DFT results

According to HSE06, tetragonal Nb3Ni2 (I4/mmm, No. 139) has a lowest optical phonon at the zone centre (negative if imaginary) of 113.6 cm⁻¹.

At the HSE06 level, WPd2Ag (P4/mmm) shows a density of states within about 0.2 eV of the Fermi level of 0.347 states/eV per atom, a mean Fermi velocity of 7.116 10⁵ m/s, a shear modulus (Hill average) of 73.88 GPa, a Young's modulus (Hill average) of 194.5 GPa, an elastic constant C11 of 338.9 GPa and an elastic constant C12 of 85.27 GPa.

Measurements on Cd0.5Zn0.5S0.5Se0.5 (wurtzite, P63mc) find a band gap of 2.43 eV (film, 300 K, optical transmission). According to PBE0, orthorhombic CdZnSSe (Pmm2, No. 25) has a calculated band gap of 2.67 eV.

According to PBEsol, Ca3Se2Te (P-3m1) has a hole mass (harmonic mean over directions) of 0.383 m_e, a shear modulus (Hill average) of 31.08 GPa, a Young's modulus (Hill average) of 76.58 GPa, an elastic constant C11 of 86.42 GPa and an elastic constant C12 of 24.51 GPa.